First-principles data

## gallium indium aluminum antimonide (Ga$_2$InAlSb$_4$) [P3m1]
MACE-MPA-0 (machine-learned potential) results
elastic constant C$_{44}$: 20.85 GPa
ν$_H$: 0.287
Vickers hardness H$_V$ from an empirical formula: 3.512 GPa
polycrystalline longitudinal elastic wave velocity v$_l$: 3.909 km/s
transverse sound velocity v$_t$ of the polycrystalline aggregate: 2.136 km/s
Debye temperature Θ$_D$ from the average sound velocity: 225.1 K

## Co$_5$Ni$_2$Cu intermetallic [P3m1]
PET-OMat-S (machine-learned potential) results
elastic constant C$_{44}$: 68.09 GPa
ν$_H$: 0.289
polycrystalline longitudinal elastic wave velocity v$_l$: 5.617 km/s
transverse sound velocity v$_t$ of the polycrystalline aggregate: 3.060 km/s
Debye temperature Θ$_D$ from the average sound velocity: 458.1 K

## SnPbSi6 [P-42m]
DFT (PBEsol) results
remark: doubtful
elastic constant C$_{44}$: 52.50 GPa
ν$_H$: 0.266
polycrystalline longitudinal elastic wave velocity v$_l$: 5.361 km/s
transverse sound velocity v$_t$ of the polycrystalline aggregate: 3.029 km/s
Debye temperature Θ$_D$ from the average sound velocity: 347.5 K

## PbGe [F-43m], on the lattice of PbSn
MS2 results
elastic constant C$_{44}$: 17.93 GPa

## ordered Sn$_{0.375}$Si$_{0.625}$ [R3m]
GFN1-xTB (tight binding) results
elastic constant C$_{44}$: 22.36 GPa

## lead iron oxide (PbFeO$_2$) [P4/mmm]
SevenNet-l3i5 (machine-learned potential) results
remark: doubtful: it relaxed to a cell whose proportions differ from the given one's by over 8%
elastic constant C$_{44}$: 22.13 GPa
ν$_H$: 0.377
polycrystalline longitudinal elastic wave velocity v$_l$: 4.460 km/s
transverse sound velocity v$_t$ of the polycrystalline aggregate: 1.983 km/s
Debye temperature Θ$_D$ from the average sound velocity: 270.5 K

## PtNiAl$_4$ intermetallic [I422]
EAM (force field) results
elastic constant C$_{44}$: 14.07 GPa
ν$_H$: 0.437
polycrystalline longitudinal elastic wave velocity v$_l$: 3.333 km/s
transverse sound velocity v$_t$ of the polycrystalline aggregate: 1.114 km/s
Debye temperature Θ$_D$ from the average sound velocity: 149.5 K

## In$_2$GaAsSb$_2$ [P3m1]
optB88-vdW results
remark: doubtful
elastic constant C$_{44}$: 19.18 GPa
ν$_H$: 0.299
Vickers hardness H$_V$ from an empirical formula: 2.894 GPa
polycrystalline longitudinal elastic wave velocity v$_l$: 3.567 km/s
transverse sound velocity v$_t$ of the polycrystalline aggregate: 1.910 km/s
Debye temperature Θ$_D$ from the average sound velocity: 198.9 K

## Hg2PF [R3m]
SevenNet-l3i5 (machine-learned potential) results
elastic constant C$_{44}$: 2.98 GPa

## lead gallium hydride (PbGa$_2$H$_2$) [P-3m1]
PET-OMat-S (machine-learned potential) results
elastic constant C$_{44}$: 17.82 GPa
ν$_H$: 0.385
polycrystalline longitudinal elastic wave velocity v$_l$: 2.731 km/s
transverse sound velocity v$_t$ of the polycrystalline aggregate: 1.181 km/s
Debye temperature Θ$_D$ from the average sound velocity: 156.8 K

## ordered AgCl$_{0.8}$Br$_{0.2}$ [I4/mmm]
PET-OMat-S (machine-learned potential) results
elastic constant C$_{44}$: 7.73 GPa

## Te-I
PBEsol+D4 results
elastic constant C$_{44}$: 54.73 GPa
ν$_H$: 0.238
polycrystalline longitudinal elastic wave velocity v$_l$: 3.428 km/s
transverse sound velocity v$_t$ of the polycrystalline aggregate: 2.010 km/s
Debye temperature Θ$_D$ from the average sound velocity: 211.5 K
observed: C44 32.7 GPa (trigonal, single crystal, 298 K), Poisson's ratio 0.33 (hexagonal), longitudinal speed of sound 2610 m/s (hexagonal, 293 K), transverse speed of sound 1.41 km/s (polycrystal, 98% dense, ultrasonic pulse-echo), Debye temperature 153 K (low temperature limit)

## Hf2PtNiSn2 [R3m]
MACE-MPA-0 (machine-learned potential) results
elastic constant C$_{44}$: 62.08 GPa

## Bi2TiAlO6 [P4/mmm, no. 123]
SevenNet-l3i5 (machine-learned potential) results
elastic constant C$_{44}$: 60.58 GPa
ν$_H$: 0.348
polycrystalline longitudinal elastic wave velocity v$_l$: 5.604 km/s
transverse sound velocity v$_t$ of the polycrystalline aggregate: 2.705 km/s
Debye temperature Θ$_D$ from the average sound velocity: 399.5 K

## Mg$_2$ZrSiO$_6$ [R3]
MACE-MPA-0 (machine-learned potential) results
elastic constant C$_{44}$: 76.79 GPa
ν$_H$: 0.245
polycrystalline longitudinal elastic wave velocity v$_l$: 7.776 km/s
transverse sound velocity v$_t$ of the polycrystalline aggregate: 4.520 km/s
Debye temperature Θ$_D$ from the average sound velocity: 685.8 K

## CsLiBi2O6 [R3]
MACE-MPA-0 (machine-learned potential) results
elastic constant C$_{44}$: 35.64 GPa
ν$_H$: 0.183
polycrystalline longitudinal elastic wave velocity v$_l$: 3.638 km/s
transverse sound velocity v$_t$ of the polycrystalline aggregate: 2.267 km/s
Debye temperature Θ$_D$ from the average sound velocity: 297.1 K

## CoRhAl$_4$ intermetallic [R-3m]
PET-OMat-S (machine-learned potential) results
elastic constant C$_{44}$: 31.52 GPa
ν$_H$: 0.368
polycrystalline longitudinal elastic wave velocity v$_l$: 5.901 km/s
transverse sound velocity v$_t$ of the polycrystalline aggregate: 2.696 km/s
Debye temperature Θ$_D$ from the average sound velocity: 359.0 K

## sodium bismuth tin oxide (NaBiSn$_2$O$_6$) [P4/mmm]
SevenNet-0+D3(BJ) (machine-learned potential) results
elastic constant C$_{44}$: 63.69 GPa
ν$_H$: 0.289
polycrystalline longitudinal elastic wave velocity v$_l$: 6.051 km/s
transverse sound velocity v$_t$ of the polycrystalline aggregate: 3.294 km/s
Debye temperature Θ$_D$ from the average sound velocity: 461.6 K

## Co$_3$PdCu$_2$ intermetallic [P3m1]
MACE-MPA-0 (machine-learned potential) results
elastic constant C$_{44}$: 68.03 GPa
ν$_H$: 0.292
polycrystalline longitudinal elastic wave velocity v$_l$: 5.358 km/s
transverse sound velocity v$_t$ of the polycrystalline aggregate: 2.904 km/s
Debye temperature Θ$_D$ from the average sound velocity: 419.2 K

## Fe3Co2Mn [P4/mmm]
PET-OMat-S (machine-learned potential) results
elastic constant C$_{44}$: 120.1 GPa

## Hf8Al4CN3 [P-3m1]
SevenNet-l3i5 (machine-learned potential) results
elastic constant C$_{44}$: 70.42 GPa
ν$_H$: 0.311
polycrystalline longitudinal elastic wave velocity v$_l$: 4.742 km/s
transverse sound velocity v$_t$ of the polycrystalline aggregate: 2.484 km/s
Debye temperature Θ$_D$ from the average sound velocity: 326.3 K

## RuNi2Si6 [I4/mmm]
SevenNet-l3i5 (machine-learned potential) results
elastic constant C$_{44}$: 43.95 GPa
ν$_H$: 0.427
polycrystalline longitudinal elastic wave velocity v$_l$: 6.353 km/s
transverse sound velocity v$_t$ of the polycrystalline aggregate: 2.263 km/s
Debye temperature Θ$_D$ from the average sound velocity: 318.3 K

## body-centered cubic Mo
DFT (PBE) results
elastic constant C$_{44}$: 100.7 GPa
observed: C44 110 GPa (single crystal, 293 K, ultrasonic)

## indium aluminum arsenide (In$_2$AlAs$_3$) [P3m1], in the In$_2$AlSb$_3$ lattice
DFT (PBEsol) results
remark: doubtful
elastic constant C$_{44}$: 21.03 GPa
ν$_H$: 0.075
polycrystalline longitudinal elastic wave velocity v$_l$: 3.355 km/s
transverse sound velocity v$_t$ of the polycrystalline aggregate: 2.274 km/s
Debye temperature Θ$_D$ from the average sound velocity: 230.8 K